In the lab, Mg2Ge (Fm-3m) at ambient pressure shows a hole mass of 0.31 m_e. With r2SCAN+rVV10, we obtain for antifluorite Mg2Ge (space group Fm-3m, cubic) (at 1.5 gigapascals) a hole conductivity effective mass (directional harmonic mean) of 0.209 mₑ. Calculations on LaCu2 (space group P6/mmm, hexagonal) (at 3 gigapascals) with DFT (PBEsol) yield a calculated bandgap energy of 0.00 eV. Calculations on Fe2CuNi5 (space group Pmmm, orthorhombic) (ε_biax = -0.5% in the (001) plane) with DFT (r2SCAN) yield a calculated bandgap energy of 0.00 eV. With PBE+U, we obtain for Ca2TiVO6 (space group P-1, triclinic) an atomic volume of 11.4 Å3/atom. Calculations on CoCu3 (space group Pmmm, orthorhombic) (ε_biax = +3% in the (001) plane, all other strains zero) with SevenNet-l3i5 (machine-learned potential) yield an E_strain of 25.35 meV atom⁻¹ and an average in-plane normal stress (+ tensile, − compressive) of 10.76 GPa. Calculations on a sheet of MoTe2 with hybrid DFT (HSE06) yield an IP of 5.19 eV. In the lab, InN (rock-salt, Fm-3m) shows a bulk modulus of 163 GPa (high-pressure phase, zero-pressure value, energy-dispersive XRD). With DFT (PBEsol), we obtain for rock-salt InN (space group Fm-3m, cubic) (fixed ScN cell) a bulk modulus K of 300 GPa. Experimentally, BaMnO3 (hexagonal, P63/mmc) has an ordered moment of 3 μB (for Mn, 1.8 K). With hybrid DFT (HSE06), we obtain for BaMnO3 (space group R3m, rhombohedral) a largest local spin magnetic moment μ_spin of 2.912 μB. Experiment gives Mg0.5Zn0.5O (alloy) a band gap of 4.5 eV (film, metastable solid solution). Calculations on MgZnO2 (space group P-4m2) with GW (G0W0 from PBEsol) yield a calculated bandgap energy of 3.78 eV. Calculations on AgCuIn4 (space group I422, tetragonal) (ε_biax = -1% in the (110) plane) with DFT (PBEsol) (remark: doubtful) yield an E_strain of 0.947 meV atom⁻¹. Calculations on ScYN2 (space group P4/mmm, tetragonal) (fixed ScInN2 cell) with DFT (PBEsol) yield a bulk modulus K of 251 GPa. With PBE+D3(BJ), we obtain for Sn2PtSe6 (space group P-3m1, trigonal) (at 3 gigapascals) a relative volume variation of -6.122 %. With PET-OMat-S (machine-learned potential), we obtain for K2PtSeS (space group Pmmm, orthorhombic) (ε_biax = -0.8% in the (001) plane) an E_strain of 1.004 meV atom⁻¹ and an average in-plane normal stress (+ tensile, − compressive) of -0.764 GPa. With PET-OMat-S (machine-learned potential), we obtain for CaCu5-type YCo5 (ε_biax = +0.75% in the (0001) plane) an E_strain of 0.991 meV atom⁻¹ and an average in-plane normal stress (+ tensile, − compressive) of 1.514 GPa. In the lab, unstrained Ta2O5 (Pmmm) shows a volume of 12.73 Å³/atom (diffraction). Calculations on Ta2O5 (space group Pbam, orthorhombic) (ε_biax = -1.2% in the (010) plane) with MACE-MPA-0 (machine-learned potential) (remark: doubtful: it relaxed to a cell whose proportions differ from the given one's by over 8%) yield an atomic volume of 17.0 Å3/atom. With SCAN, we obtain for ZrTaW2N4 (space group R-3m, rhombohedral) an average DOS within approximately ±0.2 eV of the Fermi level of 0.464 states/eV per atom. Calculations on CeRhCd2In3 (space group P-4m2, tetragonal) with DFT (PBEsol) yield a lattice parameter a of 4.609 Å, a c-axis length of 7.451 Å, a density ρ of 8.521 g cm⁻³ and a mean nearest-neighbour distance of 2.859 Å. With DFT (r2SCAN), we obtain for Mg3Hf2O7 (space group Cmc21) a formation enthalpy of -3.38 eV/atom. Calculations on ordered ZrSi0.5Ge0.5 (space group Pmn21, orthorhombic) (ε_biax = -1% in the (001) plane) with DFT (PBEsol) yield an atomic volume of 17.5 Å3/atom. Calculations on LiHgP (space group F-43m) (+2% biaxial strain in the (111) plane) with r2SCAN+D3(BJ) yield an E_strain of 5.775 meV atom⁻¹ and an average in-plane normal stress (+ tensile, − compressive) of 2.432 GPa. Calculations on HfNbAlC (space group P-3m1) (+3% uniaxial strain along [0001]) with DFT (PBEsol) yield an average DOS within approximately ±0.2 eV of the Fermi level of 0.345 states/eV per atom, an E_strain of 9.711 meV atom⁻¹ and a uniaxial tensile stress (negative in compression) of 6.870 GPa. With DFT (PBEsol), we obtain for a nanosheet of ordered W0.5Mo0.5S2 (both in-plane lattice constants changed by +0.75%) an IP of 5.90 eV. Calculations on a sheet of Sn2GeZnO4 with DFT (r2SCAN) (remark: without LO-TO splitting) yield a highest-frequency Γ mode without LO–TO splitting of 586 cm^-1. When unstrained Pd2As (Cmc21) is measured, the volume is 14.98 Å³/atom (diffraction). With DFT (r2SCAN), we obtain for Pd2As (space group Cmc21, orthorhombic) (ε_biax = -0.75% in the (001) plane) an atomic volume of 15.6 Å3/atom.